First-principles data

* LiC₆ in #65: r2SCAN bulk modulus K 169 GPa
* CuAu-ordered GaAlN2 in P-4m2, temperature: 300, grain: 20: r2SCAN lattice contribution to the c-axis thermal conductivity at 300 K from Boltzmann transport theory at the r2SCAN level 118.61 W m-1 K-1
* rocksalt titanium(IV) carbide in #225: isotropic Eliashberg theory in r2SCAN isotropic Eliashberg Tc (r2SCAN) 0.0 K [lab value: superconducting temperature 1.1 K (half of normal resistance lost)]
* WIrGa in #216, (111) surface: r2SCAN surface energy 2.31 J/m2
* neodymium oxide chloride in #129: PBE0 ΔEf -3.24 eV/atom [lab value: formation enthalpy -1000 kJ/mol (powder, average of published experimental values)]
* Zr6Al2N in Fm-3m, (111) surface: r2SCAN work function φ 4.02 eV
* Ti2Nb2O9 in Pmmn, (100) surface: r2SCAN surface energy 0.72 J/m2
* Na₄Pd₂O in #129: PBEsol room-temperature resistivity 11.3 μΩ cm
* LiMgGa in Pnma, (101) surface: r2SCAN (remark: perhaps lowered by a distortion) surface energy 0.78 J/m2
* MgMnAl₂O₆ in #146, temperature: 300: Boltzmann equation in PET-OMat, on a structure that the potential relaxed and DFT didn't off-diagonal fraction κOD/κL at 300 K (phonon Boltzmann transport, MLFF) 2.01 %, proportion of heat-carrying phonon scattering due to 4-phonon interactions at 300 K (Peierls-Boltzmann equation, machine-learning force field) 3.2 %, mean free path above which phonons carry half of the heat at 300 K (Boltzmann transport, machine-learned potential) 40.0 nm, lattice thermal conductivity along the a axis at 300 K from the Boltzmann transport equation with a machine learning interatomic potential 18.48 W m-1 K-1, lattice thermal conductivity along the b axis at 300 K from the Boltzmann transport equation with a machine-learning potential 18.48 W m-1 K-1, c-axis phonon thermal conductivity κph at T = 300 K (Boltzmann transport equation, MLFF) 17.30 W m-1 K-1
* ThB₂N in #166: PBEsol atomic volume 11.7 Å³/atom
* V₃Co₂PN in #123: r2SCAN ΔEf -0.49 eV/atom